{"formula": "Mg2CdZn2Te5", "sg": "Imm2, orthorhombic", "xc": "r2SCAN+D3(BJ)", "average volume per atom [A^3/atom]": 31.4}
{"formula": "CdHg5S2Se4", "sg": "P1, triclinic", "case": "ε_biax = -0.5% in the (001) plane", "xc": "Stillinger-Weber (force field)", "average volume per atom [A^3/atom]": 26.9}
{"formula": "RbLiS", "sg": "P4/nmm, tetragonal", "xc": "LDA", "average volume per atom [A^3/atom]": 21.8, "lab value": "volume 23.67 Å³/atom (diffraction)"}
{"formula": "In5N4P", "sg": "R3m, rhombohedral", "xc": "GGA-PBEsol", "average volume per atom [A^3/atom]": 17.2}
{"formula": "KO", "sg": "P-6m2", "xc": "HSE06", "average volume per atom [A^3/atom]": 18.8, "lab value": "KO (Cmce): volume 19.10 Å³/atom (diffraction)"}
{"formula": "Mg2IrCuN2", "sg": "Pmmm", "xc": "MACE-MPA-0 (machine-learned potential)", "average volume per atom [A^3/atom]": 13.1}
{"formula": "EuCu2Sn2", "sg": "C2/m", "xc": "GGA-PBEsol", "average volume per atom [A^3/atom]": 20.8}
{"formula": "GaAl2PBi2", "sg": "Imm2, orthorhombic", "xc": "PET-MAD-S 1.6 (machine-learned potential)", "average volume per atom [A^3/atom]": 27.8}
{"formula": "AlB4N5", "sg": "I-4, tetragonal", "case": "under 6 GPa pressure", "xc": "PET-OMAD-S (machine-learned potential)", "average volume per atom [A^3/atom]": 6.6}
{"formula": "VRuNi", "sg": "P-6m2, hexagonal", "xc": "HISS", "average volume per atom [A^3/atom]": 12.1}
{"formula": "Cs4K3RbTe4", "sg": "P-43m", "xc": "GGA-PBEsol", "average volume per atom [A^3/atom]": 51.7}
{"formula": "LaCoNiP2", "sg": "I-4m2, tetragonal", "case": "ε_biax = +2% in the (001) plane", "xc": "HSE12", "remark": "doubtful: it relaxed to a cell whose proportions differ from the given one's by over 8%", "average volume per atom [A^3/atom]": 15.3}
{"formula": "Na2SnGeCl6", "sg": "R3, rhombohedral", "xc": "LDA", "average volume per atom [A^3/atom]": 25.2}
{"formula": "MgZn4S4Se", "sg": "R3m, rhombohedral", "xc": "rev-vdW-DF2+U", "average volume per atom [A^3/atom]": 20.6}
{"formula": "SrLa2O4", "sg": "C2/m, monoclinic", "xc": "r2SCAN+D3(BJ)", "remark": "doubtful: two programs disagree under rVV10", "average volume per atom [A^3/atom]": 17.7}
{"formula": "SrPdTe", "sg": "P-6m2, hexagonal", "xc": "GGA-PBEsol", "average volume per atom [A^3/atom]": 25.9}